- rhombohedral InGaZnO₄ (R3m), biaxial ε_∥ = +2%, (0001) plane: DFT (PBE) lattice parameter a 3.428 Å, lattice parameter c 25.65 Å, ρ_calc 5.991 g/cm³, average nearest-neighbor distance ⟨d_NN⟩ 2.017 Å, shortest In–neighbor distance in the first coordination shell 2.234 Å, largest In–ligand distance in the first coordination shell 2.243 Å; vs experimental value: InGaZnO4 (amorphous): density = 5.9 g/cm³ (film, X-ray reflectivity)
- rhombohedral RuCoSi₂Sb₂ (R3m): DFT (PBEsol) lattice parameter a 4.160 Å, lattice parameter c 20.57 Å, ρ_calc 7.429 g/cm³, average nearest-neighbor distance ⟨d_NN⟩ 2.523 Å, shortest Co–neighbor distance in the first coordination shell 2.490 Å, largest Co–ligand distance in the first coordination shell 2.543 Å
- monoclinic Ni₄Zn₂Ga₇ (C2/m): DFT (PBE) lattice parameter a 13.28 Å, b-axis lattice constant 4.004 Å, lattice parameter c 8.407 Å, ∠(a, c) of the conventional cell 113.4 °
- trigonal ordered K₀.₅Rb₀.₅AlGeO₄ (P3), biaxial ε_∥ = +3%, (0001) plane: DFT (PBE) lattice parameter a 5.535 Å, lattice parameter c 9.112 Å, ρ_calc 3.103 g/cm³, average nearest-neighbor distance ⟨d_NN⟩ 1.964 Å, shortest Al–neighbor distance in the first coordination shell 1.754 Å, largest Al–ligand distance in the first coordination shell 1.788 Å
- ReMoO6 (P4/mmm), +1.6% biaxial strain in the (001) plane: DFT (PBEsol) lattice parameter a 3.836 Å, lattice parameter c 7.543 Å, ρ_calc 5.657 g/cm³, average nearest-neighbor distance ⟨d_NN⟩ 1.895 Å, shortest Mo–neighbor distance in the first coordination shell 1.911 Å, largest Mo–ligand distance in the first coordination shell 1.918 Å
- L10 NiFe: DFT (PBEsol) lattice parameter a 2.482 Å, lattice parameter c 3.532 Å, ρ_calc 8.741 g/cm³, average nearest-neighbor distance ⟨d_NN⟩ 2.482 Å; vs experimental value: a = 2.533, c = 3.582 Å (tetrataenite, X-ray diffraction); NiFe (tetrataenite, P4/mmm): density = 8.275 g/cm³ (calculated from cell)
- tetragonal ordered In₀.₅Ga₀.₅N (P-4m2), under uniaxial strain of +1% in the [110] direction: DFT (PBEsol) lattice parameter a 3.350 Å, lattice parameter c 4.769 Å, ρ_calc 6.596 g/cm³, average nearest-neighbor distance ⟨d_NN⟩ 2.018 Å, shortest N–neighbor distance in the first coordination shell 1.976 Å, largest N–ligand distance in the first coordination shell 2.142 Å
- rhombohedral ordered PbSe₀.₂₅Te₀.₇₅ (R-3m): DFT (PBE) lattice parameter a 4.577 Å, lattice parameter c 44.84 Å, ρ_calc 7.903 g/cm³, average nearest-neighbor distance ⟨d_NN⟩ 3.220 Å, shortest Pb–neighbor distance in the first coordination shell 3.139 Å, largest Pb–ligand distance in the first coordination shell 3.274 Å
- trigonal NbCrCN (P3m1): DFT (PBE) lattice parameter a 2.856 Å, lattice parameter c 5.524 Å, ρ_calc 7.276 g/cm³, average nearest-neighbor distance ⟨d_NN⟩ 2.103 Å, shortest Cr–neighbor distance in the first coordination shell 2.056 Å, largest Cr–ligand distance in the first coordination shell 2.078 Å
- hexagonal Co₂Si (P6₃/mmc), at 16 gigapascals: DFT (PBEsol) lattice parameter a 3.779 Å, lattice parameter c 4.721 Å, ρ_calc 8.300 g/cm³, average nearest-neighbor distance ⟨d_NN⟩ 2.241 Å, Co-site bond distance averaged over the first neighbor shell 2.414 Å; vs experimental value: Co2Si (α (orthorhombic), Pnma) at ambient pressure: density = 7.42 g/cm³
- rhombohedral NaMn₈O₁₃ (R-3): PBE+U lattice parameter a 7.821 Å, lattice parameter c 14.27 Å
- tetragonal ordered InP₀.₅As₀.₅ (P-4m2), biaxial ε_∥ = -1.2%, (001) plane: DFT (PBEsol) lattice parameter a 4.181 Å, lattice parameter c 6.060 Å, ρ_calc 5.260 g/cm³, average nearest-neighbor distance ⟨d_NN⟩ 2.567 Å, shortest As–neighbor distance in the first coordination shell 2.611 Å, largest As–ligand distance in the first coordination shell 2.611 Å
- trigonal In₆SbAs₂P₃ (P31m), biaxial ε_∥ = -2%, (0001) plane: DFT (PBE) lattice parameter a 7.356 Å, lattice parameter c 7.216 Å, ρ_calc 5.172 g/cm³, average nearest-neighbor distance ⟨d_NN⟩ 2.608 Å, shortest As–neighbor distance in the first coordination shell 2.615 Å, largest As–ligand distance in the first coordination shell 2.687 Å
- orthorhombic FeCo₂Ni₄Au (Pmm2), biaxial ε_∥ = -2%, (100) plane: DFT (PBEsol) lattice parameter a 3.663 Å, b-axis lattice constant 3.528 Å, lattice parameter c 6.887 Å, ρ_calc 11.29 g/cm³, average nearest-neighbor distance ⟨d_NN⟩ 2.428 Å, shortest Ni–neighbor distance in the first coordination shell 2.401 Å
- orthorhombic ordered Hf₀.₇₅Zr₀.₂₅O₂ (Amm2), biaxial ε_∥ = +0.75%, (001) plane: DFT (PBE) lattice parameter a 3.625 Å, b-axis lattice constant 7.247 Å, lattice parameter c 10.45 Å, ρ_calc 9.128 g/cm³, average nearest-neighbor distance ⟨d_NN⟩ 2.074 Å, shortest O–neighbor distance in the first coordination shell 2.069 Å
- monoclinic Ga₂AlP₃ (Cc), under uniaxial strain of +0.75% in the [001] direction: DFT (PBEsol) lattice parameter a 6.677 Å, b-axis lattice constant 11.53 Å, lattice parameter c 6.723 Å, ρ_calc 3.537 g/cm³, average nearest-neighbor distance ⟨d_NN⟩ 2.359 Å, shortest P–neighbor distance in the first coordination shell 2.357 Å
- orthorhombic Ca₅Ga₂As₆ (Pbam), at 1 gigapascals: r2SCAN meta-GGA lattice parameter a 11.32 Å, b-axis lattice constant 13.09 Å, lattice parameter c 4.132 Å, ρ_calc 4.282 g/cm³, average nearest-neighbor distance ⟨d_NN⟩ 2.675 Å, shortest Ga–neighbor distance in the first coordination shell 2.465 Å; vs experimental value: Ca5Ga2As6 (Pbam): a = 11.357, b = 13.224, c = 4.138 Å (diffraction, on the paper's own axes); Ca5Ga2As6 (orthorhombic, Pbam) at ambient pressure: density = 4.218 g/cm³ (X-ray density)
- hexagonal TiMoN₂ (P-6m2), under uniaxial strain of -1.2% in the [1-100] direction: DFT (PBE) lattice parameter a 2.870 Å, lattice parameter c 5.425 Å, ρ_calc 7.316 g/cm³, average nearest-neighbor distance ⟨d_NN⟩ 2.135 Å, shortest N–neighbor distance in the first coordination shell 2.129 Å, largest N–ligand distance in the first coordination shell 2.157 Å
- tetragonal LiZnPS₄ (I-4), at 1 gigapascals: DFT (PBE) lattice parameter a 5.745 Å, lattice parameter c 9.027 Å, ρ_calc 2.581 g/cm³, average nearest-neighbor distance ⟨d_NN⟩ 2.154 Å, shortest S–neighbor distance in the first coordination shell 2.063 Å, largest S–ligand distance in the first coordination shell 2.063 Å; vs experimental value: LiZnPS4 (I-4) at ambient pressure: a = 5.738, c = 8.914 Å (diffraction)
- orthorhombic ordered Ga₀.₈Al₀.₂P (Imm2), biaxial ε_∥ = -2.4%, (001) plane: DFT (PBE) lattice parameter a 3.802 Å, b-axis lattice constant 19.00 Å, lattice parameter c 5.614 Å, ρ_calc 3.774 g/cm³, average nearest-neighbor distance ⟨d_NN⟩ 2.361 Å, shortest Al–neighbor distance in the first coordination shell 2.360 Å
- monoclinic KMnSi₂O₆ (C2/c): PBE+U lattice parameter a 10.05 Å, b-axis lattice constant 9.302 Å, lattice parameter c 5.367 Å, ∠(a, c) of the conventional cell 106.3 °
- Pb3CdS4 (R-3m), +2% biaxial strain in the (0001) plane: DFT (PBE) lattice parameter a 4.242 Å, lattice parameter c 39.89 Å, ρ_calc 6.911 g/cm³, average nearest-neighbor distance ⟨d_NN⟩ 2.938 Å, shortest Pb–neighbor distance in the first coordination shell 2.999 Å, largest Pb–ligand distance in the first coordination shell 3.012 Å
- tetragonal ordered Sc₀.₈Al₀.₂N (I4/mmm), at 10 gigapascals: DFT (PBE) lattice parameter a 3.106 Å, lattice parameter c 21.76 Å, ρ_calc 4.380 g/cm³, average nearest-neighbor distance ⟨d_NN⟩ 2.122 Å, shortest N–neighbor distance in the first coordination shell 2.052 Å, largest N–ligand distance in the first coordination shell 2.269 Å
- BaCuVF7 (C2): PBE+U lattice parameter a 10.92 Å, b-axis lattice constant 10.18 Å, lattice parameter c 5.717 Å, ∠(a, c) of the conventional cell 119.0 °
- orthorhombic CsScMnF₆ (Imma): PBE+U lattice parameter a 7.700 Å, b-axis lattice constant 7.833 Å, lattice parameter c 11.05 Å
- orthorhombic MgFe₁₁O₁₆ (Pmm2): PBE+U lattice parameter a 6.097 Å, b-axis lattice constant 6.099 Å, lattice parameter c 8.506 Å
- monoclinic GeSi₂O₆ (C2), under uniaxial strain of +0.8% in the [100] direction: DFT (PBEsol) lattice parameter a 8.728 Å, b-axis lattice constant 4.915 Å, lattice parameter c 5.496 Å, ρ_calc 3.167 g/cm³, average nearest-neighbor distance ⟨d_NN⟩ 1.639 Å, shortest O–neighbor distance in the first coordination shell 1.623 Å
- rhombohedral GaAlO₃ (R3): DFT (PBEsol) lattice parameter a 4.890 Å, lattice parameter c 26.48 Å, ρ_calc 5.258 g/cm³, average nearest-neighbor distance ⟨d_NN⟩ 1.887 Å, closest interatomic contact involving gallium 1.902 Å
- tetragonal VS₂ (P4₂/mnm): DFT (PBEsol) lattice parameter a 5.659 Å, lattice parameter c 3.125 Å, ρ_calc 3.819 g/cm³, average nearest-neighbor distance ⟨d_NN⟩ 2.273 Å, closest interatomic contact involving vanadium 2.273 Å
- rhombohedral LaOF (R-3m): DFT (PBEsol) lattice parameter a 4.011 Å, lattice parameter c 20.05 Å, ρ_calc 6.204 g/cm³, average nearest-neighbor distance ⟨d_NN⟩ 2.439 Å, closest interatomic contact involving lanthanum 2.381 Å; vs experimental value: a = 4.051, c = 20.038 Å (γ); LaOF (phase not stated): density = 6.02 g/cm³
- orthorhombic PtCoSi₂ (Pmc2₁), under uniaxial strain of +2.4% in the [100] direction: DFT (PBE) lattice parameter a 3.477 Å, b-axis lattice constant 5.912 Å, lattice parameter c 5.282 Å, ρ_calc 9.488 g/cm³, average nearest-neighbor distance ⟨d_NN⟩ 2.310 Å, shortest Co–neighbor distance in the first coordination shell 2.275 Å
- HfSiO4 (F-43m), +2% biaxial strain in the (111) plane: DFT (PBE) lattice parameter a 8.290 Å, ρ_calc 3.159 g/cm³, average nearest-neighbor distance ⟨d_NN⟩ 1.689 Å, shortest O–neighbor distance in the first coordination shell 1.639 Å, largest O–ligand distance in the first coordination shell 1.644 Å, ε_⊥ (normal to the (111) plane) -2.404 %; vs experimental value: unstrained HfSiO4 (phase not stated): density = 6.97 g/cm³